[revPBE] trigonal In3AsSb2 in P3m1 (remark: doubtful): density of states within about 0.2 eV of the Fermi level = 0.032 states/eV per atom
[LDA] PbSc2TiO6 in R32: volume = 12.1 Å³ per atom
[GGA-PBEsol] AlCu in R-3m: density of states within about 0.2 eV of the Fermi level = 0.326 states/eV per atom, mean Fermi velocity = 9.596 10⁵ m/s
[MACE-MPA-0 (machine-learned potential)] YScGaN3 in I4mm, on the lattice of YScInN3 (remark: without LO-TO splitting): top optical phonon = 577 cm⁻¹
[MACE-MPA-0 (machine-learned potential)] cubic Re2CoGa in Fm-3m: energy of formation = 0.30 eV per atom
[rev-vdW-DF2] orthorhombic Ti2TaMoSe8 in Pmm2, under biaxial strain of -1.2% in the (010) plane: lattice constant a = 3.385 Å, lattice constant b = 12.80 Å, lattice constant c = 5.872 Å, density = 6.556 g/cm³, mean distance to the nearest neighbour = 2.557 Å, shortest distance from Se to its first shell of neighbours = 2.550 Å
[PBE+D3] orthorhombic Ge3Si3N8 in Imm2, strained +2.25% in shear between [001] and [010]: mean electron mass = 0.36 electron masses
[PW91] CoPtAl in P3m1: net moment = 0.25 μB per atom
[r²SCAN] MnSb2O4 in P42/mbc: largest spin moment on one atom = 4.520 μB [lab value: ordered moment 4.52 μB (for Mn, neutron powder diffraction)]
[r²SCAN] cubic GeSn5N8 in F-43m, +1.5% uniaxial strain parallel to [001]: mean electron mass = 0.12 electron masses
[GGA-PBE] rhombohedral GaAlSb2 in R3m: volume = 30.1 Å³ per atom
[GGA-PBE] KTiOSe in Pmm2, on the lattice of RbTiOSe: density of states within about 0.2 eV of the Fermi level = 0.459 states/eV per atom, mean Fermi velocity = 1.634 10⁵ m/s, spin polarisation near the Fermi level = 97.75 %, largest spin moment on one atom = 0.820 μB